Computed values

MnGa4 (space group Im-3m) / r2SCAN+rVV10 / magnetic moment 0.00 μB/atom
PrCoCuB2 (space group F222) / DFT (r2SCAN) / magnetic moment 0.57 μB/atom
rosiaite-type MnSb2O6 / rMS-RPBEl / magnetic moment 0.56 μB/atom [experiment: saturation moment per atom 0.5444 μB (powder, in a saturating field, 2.4 K, pulsed-field magnetisation up to 25 T)]
Y2CrN (space group R-3m), (0001) biaxial strain, ε∥ = +3%, ε⊥ = 0 / MS-B86bl / magnetic moment 0.82 μB/atom
antiperovskite Fe3PdN / HSE12 / magnetic moment 1.83 μB/atom
L12 PtNi3 (space group Pm-3m) / MGGAC / magnetic moment 0.72 μB/atom [experiment: saturation moment per atom 0.38 μB (Cu3Au type (L1_2), ordered, annealed, ordered; extrapolated to 0 K)]
CrTe2 (space group Pa-3) / hybrid DFT (HSE06) / magnetic moment 1.33 μB/atom [experiment: CrTe2 (P-3m1): saturation moment per atom 0.5667 μB]
CuMoF6 (space group R-3) / hybrid DFT (HSE06) (remark: doubtful) / magnetic moment 0.12 μB/atom